r2SCAN gives MnCoSn4 (I422) a V/N of 19.4 Å³ per atom. r2SCAN predicts that GaMn6TmGe5 (Cmm2) has an E_form of -0.28 eV per atom. r2SCAN+rVV10 gives Ni3MnKAs3 (Cmcm) a density of 6.20 g/cm^3, a cohesive energy E_c of 3.85 eV per atom and a DOS at the Fermi level of 0.48 per eV per atom. r2SCAN predicts that Nb2HfSi (I-4) has a bulk elastic modulus of 168 GPa. HSE06 gives Ca2CuZn2P3 (P63/mmc) a V/N of 19.0 Å³ per atom. In experiments on Ca2CuZn2P3 (P63/mmc), the volume is 19.04 Å³/atom (diffraction). HSE06 predicts that MgCu2O2 (P4_12_12) has a computed minimum direct band gap of 2.28 eV. r2SCAN gives ScKO2 (I-42d) a V/N of 17.7 Å³ per atom. r2SCAN with independent particles and HSE06's gap gives MgZrN2 (I41/amd) (gap: HSE06, wavelength: 589, thickness: 500) an ion-clamped dielectric constant within the independent-particle approximation (IPA) of 7.36. r2SCAN+U predicts that CrSO4F (P4/n) has a maximum local moment m_max of 2.42 Bohr magnetons, a μ_0M_s of 0.00 T and a ferromagnetic stabilization energy relative to the lowest competing magnetic order of -15.6 meV per magnetic atom. r2SCAN gives LaCoO3 (lanthanum cobaltate) (P-1) a μ_0M_s of 0.41 T and a ferromagnetic stabilization energy relative to the lowest competing magnetic order of 17 meV per magnetic atom. In the lab, LaCoO3 (phase not stated) shows a saturation moment per atom of 0.14 μB (film, 10 K, epitaxially strained on LSAT(111)). r2SCAN with spin-orbit coupling predicts that Al5Bi2Se8Br5 (P3m1) has an electronic band gap E_g at the r²SCAN+SOC level of 0.74 eV. r2SCAN gives Nb2YLaO8 (C2) a computed band gap of 4.18 eV. r2SCAN predicts that LuYMgCd (F-43m) has a density of 6.46 g/cm^3, a formation energy with respect to competing phases of 13 meV/atom, a cohesive energy E_c of 3.02 eV per atom and a DOS at the Fermi level of 0.88 per eV per atom. r2SCAN+rVV10 predicts that GdI2 (gadolinium(II) iodide) (P2/c) has a maximum local moment m_max of 7.29 Bohr magnetons, a μ_0M_s of 0.00 T, an unsigned degree of spin polarisation at E_F of 0.0 % and a ferromagnetic stabilization energy relative to the lowest competing magnetic order of -5.8 meV per magnetic atom. Experimentally, GdI2 (P63/mmc) has a saturation moment per atom of 2.443 μB (powder, magnetisation). r2SCAN+rVV10 gives gamma-InSe (R3m) a bulk elastic modulus of 28 GPa. In experiments on it, the bulk modulus is 34.6 GPa (the Reuss average, a lower bound, from the elastic constants). r2SCAN+rVV10 predicts that USr2F8 (I4/mmm) has a computed band gap of 0.98 eV. r2SCAN predicts that OsNiY2O6 (P2_1/c) has an E_form of -2.49 eV per atom. r2SCAN gives Sr2CrRuO6 (R-3) a computed minimum direct band gap of 0.90 eV. r2SCAN+rVV10 predicts that NiHg2K2Se4 (C2/m) has a density of 5.31 g/cm^3, a formation energy with respect to competing phases of 149 meV/atom and a cohesive energy E_c of 2.68 eV per atom. r2SCAN+rVV10 with independent particles and HSE06's gap, at long wavelengths predicts that TlLiK2Cl6 (Fm-3m) (gap: HSE06, wavelength: 589, thickness: 500) has a zero-frequency IPA refractive index n(0) of 1.78 and a Δn(ω→0) in the IPA of 0.000. r2SCAN predicts that Ni3Zr2Si4 (Cmce) has a mismatch between the occupied Ni d states and those of Pd of 0.42 eV. PBE gives NiLa2BaO5 (I4/mcm) a maximum local moment m_max of 1.35 Bohr magnetons, a μ_0M_s of 0.00 T and a ferromagnetic stabilization energy relative to the lowest competing magnetic order of -1 meV per magnetic atom. r2SCAN gives VLiH2 (C2/m) a V/N of 7.7 Å³ per atom. r2SCAN gives CoMnS2 (P3m1) a V/N of 19.6 Å³ per atom. r2SCAN predicts that FeErC2 (Amm2) (remark: 4f moments left out) has a magnetic moment of 0.00 μB/atom. r2SCAN gives Ta2LuCsO7 (R3) a computed minimum direct band gap of 4.70 eV. G₀W₀@r2SCAN (with r2SCAN's spin-orbit coupling added) gives LaAsS (Pnma) (gap: G0W0, wavelength: 1000, thickness: 500) a computed SOC-corrected band gap of 0.84 eV and a computed band gap indirectness with SOC (E_dir − E_g) of 0.00 eV. HSE06 gives Al2K3F9 (R3m) a computed minimum direct band gap of 9.43 eV. r2SCAN gives NpSrLiN3 (Cmcm) a magnetic moment of 0.00 μB/atom. r2SCAN gives TlPtCs (Pnma) a magnetic moment of 0.00 μB/atom. r2SCAN+rVV10 gives Bi3Tm2Tl5Te10 (C2/m) a modulus of rigidity of 21 GPa and an elastic modulus of 52 GPa. r2SCAN+U predicts that Pt2CoO6 (P4_2/mnm) has a maximum local moment m_max of 2.92 Bohr magnetons, a μ_0M_s of 0.61 T, an unsigned degree of spin polarisation at E_F of 34 % and a ferromagnetic stabilization energy relative to the lowest competing magnetic order of 8 meV per magnetic atom.